Calculated properties

(010)-oriented AgCa2Zn surface [Amm2, #38], 8.1 Å film by PBE => work function 2.13 eV
Cd3Sc, film with its surfaces parallel to the (0001) planes, about 7 Å thick, with Zn for the outermost Cd by PBE (remark: doubtful) => density of states within about 0.2 eV of the Fermi level 0.700 states/eV per atom
Ga5N6Sc [R3, #146], neutral interstitial O, 24-atom cell, from the pure elements by PBEsol => formation energy 0.55 eV
cesium antimony bromide [P-3m1, #164] by PBEsol => volume 36.7 Å³/atom [experiment: volume = 37.80 Å³/atom (diffraction)]